C10H14MgN4O8 (P-1): calculated and measured properties

### Volume
| source | value | notes |
|---|---|---|
| r²SCAN+rVV10 | 9.01 Å³/atom | calculated |
| rVV10 | 9.276 Å³/atom | calculated |
| HSE06+D3 | 9.232 Å³/atom | calculated |
| PET-MAD-S 1.6+D3(BJ) (machine-learned potential) | 9.132 Å³/atom | calculated |
| r²SCAN+D3(BJ) | 9.122 Å³/atom | calculated |
| SevenNet-l3i5+D3(BJ) (machine-learned potential) | 9.14 Å³/atom | calculated |
| experiment | 9.69 Å³/atom | 293 K, diffraction |